Simulation summary

compound, symmetry, system, theory, calculated band gap [eV], experimental value
Y2Pt3Pd3, Pmmm, +1% biaxial strain in the (001) plane, rMS-RPBEl, 0.0, -
IrGe, P6_3mc, -, MVS, 0.0, "IrGe (Pnma): band gap 0 eV (a metal, no gap)"
CrPtF6, P-31c, on the lattice of CoPtF6, r2SCAN+rVV10, 0.0, -
NiAlCl6, C2/m, -, HSE, 1.0, -
NiCo3B2, Fmm2, -, r²SCAN, 0.0, -
Ga4N3P, R3m, at 2 GPa, GGA-PBEsol, 0.0, -
vacancy-ordered double perovskite Cs2TeBr6, Fm-3m, -0.75% uniaxial strain along [001], LDA, 2.1, "unstrained Cs2TeBr6 (Fm-3m): optical gap 2.68 eV (powder, UV-visible absorption)"
MgSc5Mn3Ni3, Imm2, -, HISS, 0.0, -